At the r²SCAN level, monoclinic LaBi3Ge3Se3S9 (space group Cc) shows a mean atomic volume of 25 Å³ per atom. At the HSE level, orthorhombic K2Pd3Te4 (potassium palladium telluride) (space group Fddd) shows a mean atomic volume of 31 Å³ per atom. According to r²SCAN, CuSe (space group F-43m) has a mean atomic volume of 20 Å³ per atom. In the lab, CuSe (P63/mmc) shows a volume of 19.31 Å³/atom (diffraction). At the r²SCAN level, tetragonal Cu2Hg2AsI3 (space group P-4m2) shows a mean atomic volume of 31 Å³ per atom. At the r²SCAN+rVV10 level, hexagonal RaTiS3 (radium titanium sulfide) (space group P63/mmc) shows a mean atomic volume of 24 Å³ per atom. According to r²SCAN, orthorhombic TlAgZn2As2Se4S2 (space group I222) has a mean atomic volume of 25 Å³ per atom. At the r²SCAN level, CoRuP2 (space group Pmn21) shows a mean atomic volume of 13 Å³ per atom. At the r²SCAN+rVV10 level, rhombohedral ordered NaSn0.5Ge0.5I1.5Br1.5 (space group R3) shows a mean atomic volume of 34 Å³ per atom. At the r²SCAN+rVV10 level, orthorhombic CsCuZrSe3 (cesium copper zirconium selenide) (space group Cmcm) shows a mean atomic volume of 26 Å³ per atom. Measurements on it find a volume of 26.32 Å³/atom (153 K, diffraction). At the r²SCAN level, cubic Bi3Ti3O11 (bismuth titanium oxide) (space group Pn-3) shows a mean atomic volume of 12 Å³ per atom. At the r²SCAN+rVV10 level, tetragonal ordered In0.25Ga0.25Al0.5Sb (space group P-42m) shows a mean atomic volume of 30 Å³ per atom. At the HSE06+D3 level, CsBr2Cl (space group P63/mmc) shows a mean atomic volume of 32 Å³ per atom. At the r²SCAN level, tetragonal Sc2ZnGa8 intermetallic (space group P4/mmm) shows a mean atomic volume of 17 Å³ per atom. According to r²SCAN+rVV10, monoclinic ordered ZnSnSb0.5As1.5 (space group C2) has a mean atomic volume of 26 Å³ per atom. At the r²SCAN level, Ta4Ir4Sn3Sb (space group P-43m) shows a mean atomic volume of 20 Å³ per atom. At the r²SCAN level, rhombohedral NaLiYScSeS3 (space group R3m) shows a mean atomic volume of 21 Å³ per atom. According to revTPSS, Co20Os2ZnB6 (space group Fm-3m) has a mean atomic volume of 10 Å³ per atom. According to r²SCAN, tetragonal ordered BeGe0.5Si0.5N2 (space group I-4) has a mean atomic volume of 9 Å³ per atom. According to r²SCAN, LiAgF4 (space group C2/c) has a mean atomic volume of 12 Å³ per atom. According to r²SCAN, tetragonal Sr2Rh3Al10Si4 (strontium rhodium aluminum silicide) (space group I4/mmm) has a mean atomic volume of 18 Å³ per atom. According to r²SCAN, trigonal Ti10Ta5C12 (titanium tantalum carbide) (space group P31m) has a mean atomic volume of 11 Å³ per atom. At the r²SCAN+U+rVV10 level, trigonal Fe6CO2F18 (space group P-3m1) shows a mean atomic volume of 13 Å³ per atom. According to GGA-PBEsol, tetragonal Rh7Ag2In8 intermetallic (space group I4/mmm) has a mean atomic volume of 17 Å³ per atom. According to r²SCAN+rVV10, TlSbO3 (space group P6322) has a mean atomic volume of 17 Å³ per atom. Experimentally, it has a volume of 17.40 Å³/atom (diffraction). At the r²SCAN level, orthorhombic CaGaB2O5(OH) (space group Pna21) shows a mean atomic volume of 11 Å³ per atom. According to r²SCAN, monoclinic Ca2OCl2 (space group C2/c) has a mean atomic volume of 22 Å³ per atom. According to r²SCAN+U, triclinic SrNi7Co6O18 (strontium nickel cobalt oxide) (space group P-1) has a mean atomic volume of 10 Å³ per atom. At the r²SCAN+rVV10 level, cubic Ca3PbTe4 (calcium lead telluride) (space group Pm-3m) shows a mean atomic volume of 33 Å³ per atom. According to r²SCAN, triclinic Be2Al3BS8 (space group P1) has a mean atomic volume of 18 Å³ per atom. At the r²SCAN level, monoclinic CaMnSiS4 (space group P21) shows a mean atomic volume of 23 Å³ per atom. At the r²SCAN level, orthorhombic La3BiS6 (lanthanum bismuth sulfide) (space group Pmn21) shows a mean atomic volume of 25 Å³ per atom. According to r²SCAN, cubic ordered Hg0.5Cd0.5Te (space group P213) has a mean atomic volume of 32 Å³ per atom.